Simulation summary

Formula  Space group  System  lab value  Method  Remark  Result
FeSi-type RuSi  -  (001) in-plane biaxial strain of +2%  -  PET-MAD-S 1.6 (machine-learned potential)  -  total energy per atom referenced to zero strain 6.676 meV atom⁻¹; avg. in-plane stress (+ = tension) 4.046 GPa
monoclinic Bi7Br3  No. 12  pressure: 1 GPa  -  DFT (PBEsol)  -  unit-cell parameter a 17.74 Å; unit-cell edge length b 4.984 Å; unit cell dimension c 7.404 Å; theoretical density 8.837 g/cm^3; nearest-neighbor distance averaged over all atoms 2.987 Å; shortest center-to-vertex distance in the Br coordination polyhedron 2.865 Å
orthorhombic TiW  No. 65  -  -  PET-MAD-S 1.6 (machine-learned potential)  -  lowest q = 0 optical phonon frequency ν_opt (minus sign if imaginary) 141.6 cm^-1
TbCuIn  P-62m  -  -  DFT (PBEsol)  -  V/N 20.4 Å³ per atom
hexagonal Li2PbSi  No. 194  pressure: 2 GPa  -  LAK  -  V/N 22.1 Å³ per atom
cubic LiPtCdGa  No. 216  -  -  PET-OMAD-S (machine-learned potential)  -  lowest q = 0 optical phonon frequency ν_opt (minus sign if imaginary) 123.2 cm^-1
Li4Cr5Sn3O16  Cm  -  -  DFT (r2SCAN)  -  maximum atom-resolved spin moment 2.920 μB
orthorhombic ordered VW0.5Mo0.5S4  No. 25  -  -  r²SCAN+rVV10  doubtful  DOS within ~0.4 eV of E_F 0.430 states/eV per atom
tetragonal LiFeF4  No. 141  -  -  SevenNet-0 (machine-learned potential)  not the ground state  V/N 11.6 Å³ per atom
trigonal HfNbCrN3  No. 156  +2% [0001] uniaxial strain, lateral dimensions fixed  -  DFT (PBEsol)  -  nearest-neighbor distance averaged over all atoms 2.150 Å; shortest center-to-vertex distance in the N coordination polyhedron 2.067 Å; first-shell N bond distance (max.) 2.237 Å
rhombohedral ordered Ge0.2Si0.8C  No. 160  -  -  DFT (r2SCAN)  doubtful: it includes the strain energy of another functional's geometry  ΔE_f -0.21 eV atom⁻¹
monoclinic ordered AlP0.375As0.625  No. 6  ε_[001] = -3.6%, uniaxial  -  GFN1-xTB (tight binding)  -  total energy per atom referenced to zero strain 9.159 meV atom⁻¹; longitudinal stress in uniaxial tension (+) or compression (−) -3.764 GPa
4H-Ge  -  -  Ge (Fd-3m): volume = 22.64 Å³/atom (298 K, diffraction)  PET-OMAD-S (machine-learned potential)  -  V/N 22.8 Å³ per atom
monoclinic ordered Sn0.5Ge0.5Se0.25Te0.75  No. 8  ε_[001] = +1.6%, uniaxial  -  DFT-LDA  -  conduction-band effective mass 0.14 mₑ
rhombohedral ordered AgTa0.5Nb0.5O3  No. 146  -  -  DFT (PBE)  -  V/N 12.5 Å³ per atom
orthorhombic TiIrNi2Si8  No. 65  -  -  PET-OMat-S (machine-learned potential)  -  V/N 14.6 Å³ per atom
ZrPtS2Se2  -  sheet, uniaxial strain ε_xx = +1.5%, x ∥ shortest lattice vector  -  MS2  -  calculated E_g (direct) 1.365 eV
monoclinic ordered GeS0.5Se0.5  No. 11  (001) in-plane biaxial strain of +3.6%  -  PW91  doubtful  hole conductivity effective mass (directional harmonic mean) 0.587 mₑ
monoclinic ordered MoSe1.75Te0.25  No. 8  ε_[001] = +2%, uniaxial  -  rev-vdW-DF2  -  V/N 21.4 Å³ per atom
monoclinic AuIn  No. 8  -  -  WC  -  DOS within ~0.2 eV of E_F 0.368 states/eV per atom
tetragonal Th2N2Se  No. 139  -  -  DFT (r2SCAN)  -  static ε_r 47.8
tetragonal ordered W0.5Mo0.5Ge0.5Si1.5  No. 99  biaxially strained by +2% in the (001) plane, cell otherwise fixed  -  DFT (PBE)  -  DOS within ~0.2 eV of E_F 0.115 states/eV per atom
triclinic K4SnO4  No. 2  -  -  HSE06@PBE  -  calculated E_g (direct) 4.142 eV
monoclinic PtCo2NiSi4  No. 6  -  -  MACE-MPA-0 (machine-learned potential)  -  lowest q = 0 optical phonon frequency ν_opt (minus sign if imaginary) 100.4 cm^-1
orthorhombic Tl2OsCl3Br3  No. 42  -  -  MACE-MPA-0 (machine-learned potential)  -  ΔE_f -0.77 eV atom⁻¹
B2 AuMg  No. 221  -  a = 3.266 Å (CsCl type (B2))  DFT (PBE)  -  unit-cell parameter a 3.303 Å; theoretical density 10.19 g/cm^3; nearest-neighbor distance averaged over all atoms 2.861 Å; shortest center-to-vertex distance in the Au coordination polyhedron 2.861 Å; first-shell Au bond distance (max.) 2.861 Å
monoclinic Ru2Rh  No. 15  ε_[001] = +1.2%, uniaxial  -  rVV10  -  DOS within ~0.2 eV of E_F 0.901 states/eV per atom
Pb2SSe  P4/mmm  +2% uniaxial strain along [001], other dimensions held  -  MACE-MPA-0 (machine-learned potential)  -  lowest q = 0 optical phonon frequency ν_opt (minus sign if imaginary) -64.78 cm^-1
rhombohedral SnP3  No. 166  -  -  LAK  -  DOS within ~0.2 eV of E_F 0.205 states/eV per atom
HgBe3S4  P3m1  -  -  HSE06@PBE  -  calculated bandgap 1.98 eV
monoclinic AgS  No. 15  (001) in-plane biaxial strain of -1.6%  -  DFT-LDA  -  V/N 17.9 Å³ per atom
hexagonal Ta6AlSiC4  No. 187  -  -  rev-vdW-DF2  doubtful: it includes the strain energy of another functional's geometry  ΔE_f -0.65 eV atom⁻¹